Calculated properties

at 0 K, r²SCAN predicts that ZnHfN2 in P3m1, #156 has a maximum rij^S of 3.21 pm/V, a maximum clamped electro-optic figure of merit n³r of 67.3 pm/V and a largest clamped electro-optic figure of merit n³r/ε with ε along the field of 1.82 pm/V.

DFT-r2SCAN gives Ba3CaF8 in Pm-3m, #221 a magnetic moment of 0.0 μB per atom.

DFT-r2SCAN gives W2IrN in P-6m2 a formation energy per atom of -0.4 eV/atom.

DFT-r2SCAN predicts that GdMn2B6 in Immm has a V/N of 9 Å³ per atom.

DFT-r2SCAN gives ScCuSn in F-43m a volumetric mass density of 6.34 g cm⁻³, a ΔE vs. competing phases of -134 meV atom⁻¹, a cohesive energy Ec of 4.32 eV/atom and a total DOS at the Fermi energy of 0.15 per eV per atom.

the Bethe-Salpeter equation (on r²SCAN's bands) gives Sn4O(PO4)2 in I-4, #82 (gap: G0W0) a BSE binding energy of the lowest singlet exciton of 0.460 eV, an energy offset ΔE of the lowest optically bright exciton from the lowest singlet state of 0.000 meV, an energy difference ΔE between the first non-dark singlet state and the lowest singlet state of 0.000 meV, a total oscillator strength per unit volume of the lowest-energy bright exciton of 2.26 per nm³, a lowest bright exciton oscillator strength for optimally polarised light of 3.4 per nm³ and a singlet–triplet energy gap ΔEST of 500.0 meV.

r²SCAN, harmonic gives Ca4SiO6 in R-3c (element: Ca) a minimum optical phonon frequency at q = 0 (r2SCAN, imaginary given as negative) of 118 cm^-1, a r2SCAN maximum zone-center phonon frequency without the nonanalytic correction of 651 cm^-1, a lowest phonon frequency at cell-doubling wave vectors from r2SCAN (negative values denote imaginary modes) of 94 cm^-1, a largest imaginary phonon frequency (r2SCAN, given as negative, 0 if none) of 0 cm^-1, a r²SCAN maximum phonon frequency ω_max of 727 cm^-1 and a r²SCAN mean phonon frequency of 361 cm^-1.

DFT-r2SCAN predicts that wurtz-stannite Cu2HgSiSe4 has a volumetric mass density of 6.19 g cm⁻³, a ΔE vs. competing phases of -3 meV atom⁻¹ and a cohesive energy Ec of 3.23 eV/atom. When it is measured, the density is 6.248 g/cm³ (wurtz-stannite, 300 K, X-ray).

DFT-r2SCAN gives SrGaSn in P3m1 a magnetic moment of 0.0 μB per atom.

r²SCAN, Reuss's bound at 300 K gives Tl2PbSb in P4/nmm a Reuss bulk modulus KR at 300 K (r2SCAN) of 28 GPa.

DFT-r2SCAN gives Ta2NbSi in I-4, #82 a formation energy per atom of -0.5 eV/atom.

DFT-r2SCAN gives KNa2Tl2 in R-3m, #166 a V/N of 30 Å³ per atom.

Boltzmann equation in r²SCAN predicts that O3-NaRhO2 in R-3m, #166 (temperature: 300, grain: 20) has a directionally averaged lattice thermal conductivity κL at 300 K from the r2SCAN phonon BTE of 40.08 W/mK, a worst-direction phonon thermal conductivity kph at 300 K (Boltzmann transport, r2SCAN) of 9.34 W/mK, a κL anisotropy (max/min) at 300 K from the r²SCAN phonon BTE of 5.94, an average phonon linewidth-to-frequency ratio at 300 K from the Boltzmann transport equation with r2SCAN of 1.0 %, a relative coherence contribution to the lattice thermal conductivity at 300 K (BTE, r2SCAN) of 0.0 % and a r2SCAN κph at 300 K for a crystallite size of 20 nm of 11.3 W/mK.

PET-OMAD, anharmonic (SCPH) (on a structure that the potential relaxed and DFT didn't) gives CsN3 in I4/mcm, #140 (temperature: 300) a MLIP-based SCPH lowest static phonon frequency of the superlattice at 300 K of 23 cm^-1, a lowest static phonon frequency among unit-cell-doubling modes at 300 K from SCPH using a machine-learning interatomic potential of 27 cm^-1, a lattice anharmonicity σ from SCPH calculations at 300 K with a machine-learned force field of 0.32, a F_vib(300 K, SCPH, MLIP) of 27.2 meV atom⁻¹ and a temperature above which the structure is dynamically stable by SCPH with a machine-learning interatomic potential of 0.0 K.

DFT-r2SCAN predicts that BaIn2 in P63/mmc, #194 has a volumetric mass density of 6.12 g cm⁻³, a ΔE vs. competing phases of 18 meV atom⁻¹, a cohesive energy Ec of 2.92 eV/atom and a total DOS at the Fermi energy of 0.04 per eV per atom.

DFT-r2SCAN gives ZrTiNi3Pt3 in P63/mmc, #194 a spin polarization of the current (negative for minority spin) of 0.0 %, a lowest Drude plasma frequency in any crystal direction of 1.40 eV, a largest plasma energy ħω_p along any direction of 1.70 eV, a ρλ of 73.6 10⁻¹⁶ Ω m², a ρ × λ (best axis) of 72.2 10⁻¹⁶ Ω m² and a resistivity times electron mean free path along the axis where the product is largest of 74.4 10⁻¹⁶ Ω m².

DFT-r2SCAN gives Na2Te in Fm-3m, #225 a V/N of 32 Å³ per atom. Experimentally, it has a volume of 32.60 Å³/atom (diffraction).

DFT-r2SCAN predicts that SmVO4 in I41/amd has a formation energy per atom of -3.3 eV/atom.

r²SCAN+rVV10 predicts that CsPdTlP2 in Cmcm, #63 has a V/N of 27 Å³ per atom.

r²SCAN+rVV10 with independent particles and G0W0's gap, at long wavelengths predicts that K2SnGeH6 in Pm, #6 (gap: G0W0, wavelength: 1550, thickness: 500) has a zero-frequency IPA refractive index n(0) of 1.93 and an independent-particle birefringence Δn in the long-wavelength limit of 0.067.

rev-vdW-DF2 gives NOF in Pmn21 a magnetic moment of 0.0 μB per atom.

r²SCAN, averaged at 300 K predicts that CaTiN2 in Pmmn has a ⟨mh*⟩ of 0.65 m₀.

DFT-r2SCAN predicts that Sr3O2(O2) in Cm, #8 has an ε(0) of 19.

an independent-particle absorption spectrum (r²SCAN, shifted to G0W0's gap) gives SnS in Pnma, #62 a birefringence at a wavelength of 1064 nm of 0.484, an index of refraction at 1064 nm of 4.11 and a computed absorption onset relative to the band gap of 0.24 eV. Measurements on SnS (Pnma) find a refractive index of 3.6 (single crystal, doped, infrared reflectivity).